DFT results

stannite Cu2MgS4Sn by PET-OMAD-S (machine-learned potential) -> volume 20.2 Å³ per atom
Pb2Pd2Y (I4/mmm, no. 139) by r²SCAN-L -> formation energy -0.31 eV per atom
AuC2Rb (P4/mmm, no. 123) by DFT-r2SCAN -> calculated band gap 2.22 eV
InSnCrCl6 (P3), +1.5% shear strain between [1-100] and [11-20] by vdW-DF-cx -> largest spin moment on one atom 2.776 μB
As4Be2GeSi (Ama2, no. 40) by PET-OMAD-S (machine-learned potential) -> shear modulus (Hill average) 47.26 GPa, Young's modulus (Hill average) 116.2 GPa, highest zone-centre vibration of the computed cell 586.3 cm⁻¹, energy relative to the I-4 order 25.53 meV/atom, Poisson's ratio (Hill average) 0.230, longitudinal speed of sound in a polycrystal 5.455 km/s
Au3Pd4Ta2 (C2/m, no. 12) by DFT (LDA) -> density of states within about 0.2 eV of the Fermi level 0.330 states/eV per atom
wurtzite indium nitride (P63mc, no. 186), ε_biax = +2.25% in the (0001) plane, all other strains zero by DFT (LDA) (remark: without LO-TO splitting) -> highest zone-center phonon frequency 548 cm⁻¹ [experiment: InN (F-43m): highest zone-centre phonon = 457 cm⁻¹ (film, Raman scattering)]
lead telluride (PbTe) (P63mc, no. 186), in the HgTe lattice by WC (remark: doubtful: the gap is so narrow that the bands may be inverted) -> hole mass (harmonic mean over directions) 0.309 m_e [experiment: unstrained PbTe (halite, Fm-3m): hole mass = 0.14 m_e (density-of-states)]
BaSeCl (C2/m) by sX-LDA -> calculated smallest direct gap 2.527 eV
titanium diselenide (TiSe2) (P63/mmc, no. 194) by rev-vdW-DF2 -> energy relative to the R-3m structure 122.6 meV/atom
Hf2TaV3C4 (P-3m1) by DFT-PBEsol -> formation energy -0.46 eV per atom
NiTa8 (I4/mmm, no. 139) by MACE-MPA-0 (machine-learned potential) -> elastic constant C44 64.74 GPa, Poisson's ratio (Hill average) 0.375, longitudinal speed of sound in a polycrystal 4.178 km/s, transverse speed of sound in a polycrystal 1.867 km/s, elastic Debye temperature 241.8 K
FeHfRhTl (F-43m, no. 216) by DFT-PBEsol -> volume 15.8 Å³ per atom
KS (P-62m) by DFT-r2SCAN -> volume 30.5 Å³ per atom
MgHfNi4 (F-43m) by DFT-PBEsol -> density of states within about 0.2 eV of the Fermi level 0.694 states/eV per atom, shear modulus (Hill average) 81.53 GPa, Young's modulus (Hill average) 211.6 GPa, elastic constant C11 256.3 GPa, elastic constant C12 133.2 GPa, elastic constant C44 98.42 GPa
CdS4Zn3 (I-42m, no. 121) by r²SCANh -> calculated band gap 2.90 eV [experiment: Cd0.25Zn0.75S (alloy, P63mc): band gap = 3.2 eV (film, optical absorption)]